Na5V3F12 (No. 189) by r2SCAN+U → cell volume per atom 12.2 A^3/atom
Li5Sr2Ag5 (Pmmm) by r2SCAN → cell volume per atom 21.6 A^3/atom
C18H16FN (No. 2) by r2SCAN+rVV10 → cell volume per atom 8.8 A^3/atom
BiTa(P2O7)2 (P21/c) by r2SCAN → cell volume per atom 15.4 A^3/atom
Ca5AgAu2 (I4/mcm) by r2SCAN → cell volume per atom 28.6 A^3/atom
CmPt2Sn (No. 194) by r2SCAN → cell volume per atom 20.9 A^3/atom
CaGeN2 (Pna21) by r2SCAN → cell volume per atom 13.6 A^3/atom
Pr3Ni13B2 (No. 191) by r2SCAN → cell volume per atom 13.1 A^3/atom
Ni5Ir2Zn (No. 42) by r2SCAN → cell volume per atom 11.9 A^3/atom
Sc2Ni9Zn (No. 123) by r2SCAN → cell volume per atom 11.9 A^3/atom
CsAuP (No. 64) by r2SCAN+rVV10 → cell volume per atom 30.1 A^3/atom
HfCu4Al (No. 216) by r2SCAN → cell volume per atom 13.6 A^3/atom
La6AuZn (No. 139) by r2SCAN → cell volume per atom 32.6 A^3/atom
ordered Ba0.5Ca0.5Mg3 (No. 38) by r2SCAN → cell volume per atom 30.0 A^3/atom
HfZrNiP (P21/m) by r2SCAN → cell volume per atom 16.4 A^3/atom
FrFeCr2O8 (P-3) by r2SCAN+U → cell volume per atom 17.2 A^3/atom
Pd5PtSn4 (No. 71) by r2SCAN → cell volume per atom 18.5 A^3/atom
Co5Ga3Ge2 (Cmcm) by r2SCAN → cell volume per atom 12.9 A^3/atom
V2AsN (No. 194) by r2SCAN → cell volume per atom 11.9 A^3/atom
Y3Cu3Si (No. 12) by r2SCAN → cell volume per atom 20.2 A^3/atom
Ce3VO6 (R-3) by r2SCAN+U → cell volume per atom 15.1 A^3/atom
NaUCl6 (No. 12) by r2SCAN+rVV10 → cell volume per atom 28.4 A^3/atom
CaCuAu3 (I4mm) by r2SCAN → cell volume per atom 19.9 A^3/atom
Ba2Ag5Al5 (No. 47) by r2SCAN → cell volume per atom 21.7 A^3/atom
RbCuPuTe3 (No. 63) by r2SCAN+rVV10 → cell volume per atom 32.8 A^3/atom
LiCe2Br8 (No. 12) by r2SCAN+rVV10 → cell volume per atom 29.1 A^3/atom
C6H12Cl6N8O2P6 (No. 2) by r2SCAN+rVV10 → cell volume per atom 12.8 A^3/atom; vs experiment: volume 13.02 Å³/atom (120 K, diffraction)
BaAl2Se4 (No. 125) by r2SCAN+rVV10 → cell volume per atom 28.5 A^3/atom
La2Mg3Rh2 (No. 12) by r2SCAN → cell volume per atom 22.9 A^3/atom
La2ZnIn (No. 225) by r2SCAN → cell volume per atom 29.2 A^3/atom
Ag2Au4Sn3 (No. 12) by r2SCAN → cell volume per atom 22.3 A^3/atom
ordered ZrI0.5Cl2.5 (No. 38) by r2SCAN+rVV10 → cell volume per atom 29.2 A^3/atom